[r²SCAN] MnFe3Al4 [P4/mmm]: mass per unit volume = 5.26 g/cm^3, decomposition energy ΔEd (compound minus competing phases) = 6 meV/atom, cohesive energy per atom = 4.21 eV per atom, electronic density of states at the Fermi level N(EF) = 0.40 per eV per atom
[r²SCAN] Ta3AsO10 [P1]: magnetization M = 0.00 Bohr magnetons per atom
[r²SCAN] TlCoRhO4 [P2_1/m]: bulk modulus = 81 GPa
[r²SCAN] NbAl12 [Im-3]: mass per unit volume = 3.12 g/cm^3, decomposition energy ΔEd (compound minus competing phases) = 84 meV/atom, cohesive energy per atom = 3.87 eV per atom, electronic density of states at the Fermi level N(EF) = 0.53 per eV per atom
[r²SCAN] ScZr5N4 [C2/m]: shear modulus μ = 103 GPa, Young's modulus = 259 GPa
[r²SCAN] Li11RhMo6O24 (101) surface [P1] (remark: perhaps lowered by a distortion): E_surf = 0.42 J m⁻²
[r2SCAN+rVV10] W3Te3Se2S [Pnnm]: formation energy per atom = -0.38 eV per atom
[r²SCAN] NaBi7Cu7RuO8Se8 [Pm]: magnetization M = 0.00 Bohr magnetons per atom
[derived from HSE06 and from a hydrogen-like model (on r2SCAN+rVV10's band mass)] Cd2ZnTe3 [Cc], Na-for-Cd substitution (NaCd): distance from the dopant's acceptor transition level to the nearer of the VBM and CBM = 0.05 eV
[r²SCAN] Sc3ZrN [Pm-3m], (211) surface: E_surf = 1.52 J m⁻²
[r²SCAN] Ba2LaSc2O6 [I4/mmm]: shear modulus μ = 62 GPa, Young's modulus = 158 GPa
[r²SCAN] omeiite (OsAs2) [Pnnm]: formation energy per atom = -0.28 eV per atom
[r2SCAN+U] Sn8W8O33 [P1]: shear modulus μ = 41 GPa, Young's modulus = 104 GPa
[r²SCAN] UTe15O48 [R-3], (01-12) surface: E_surf = 1.28 J m⁻²
[the study of a defect (r2SCAN+rVV10, against HSE06's band edges, with one trapped carrier's self-interaction removed)] CdBeSiS4 [I-4], Li on Be's site: ΔHf of the defect at EF = E_VBM + Eg/2 in its most favorable growth limit = 0.28 eV
[r2SCAN+rVV10] KIn9As8Te2 [I-4m2]: mass per unit volume = 5.40 g/cm^3, cohesive energy per atom = 3.16 eV per atom
[r²SCAN] Sc2CuAs (111) surface [Pmmn]: vacuum work function = 3.85 eV
[r2SCAN+rVV10] Ta2FeIrGeSb (101) surface [Pmn2_1], no spin (remark: may be polar): E_surf = 2.41 J m⁻²
[r2SCAN+rVV10] BaAg2GeS4 [I-42m]: formation energy per atom = -0.93 eV per atom
[r²SCAN] MgGeV2O8 (112) surface [P-4]: E_surf = 0.82 J m⁻²
[a calculation of Ce³⁺'s light (PBEsol ΔSCF and a learned potential's force constants)] NaGdI4 [P2/m]: bandwidth of each component of the Ce³⁺ emission doublet at 300 K = 206 meV
[r²SCAN] Sc2Hf3N6 [C2/m]: calculated smallest direct gap = 1.48 eV
[HSE06] BePdCl6 [P1]: calculated smallest direct gap = 2.25 eV, calculated Eg (with SOC) = 2.21 eV
[r²SCAN] Li3Ti3Ta5Ir8Si8 [R3m]: bulk modulus = 210 GPa
[HSE06] MgCrPt4 [P4/mmm]: calculated band gap = 0.00 eV
[r2SCAN+D4] BiSb3O4(AsO4)4 [P1]: shear modulus μ = 42 GPa, Young's modulus = 103 GPa
[r²SCAN] TiNiSb [F-43m]: magnetization M = 0.00 Bohr magnetons per atom
[r2SCAN+rVV10] RbNaCa2I6 [R-3]: calculated band gap = 4.69 eV
[r²SCAN] Ti4CuGa7Al4 [Immm]: magnetization M = 0.00 Bohr magnetons per atom
[HSE06] Ca3SnS4 [I4132]: calculated smallest direct gap = 2.99 eV, calculated Eg (with SOC) = 2.65 eV
[r2SCAN+rVV10] AgBiI4 [P4122]: formation energy per atom = -0.43 eV per atom
[r2SCAN+rVV10] Pb2MgCl6 [P-3]: bulk modulus = 21 GPa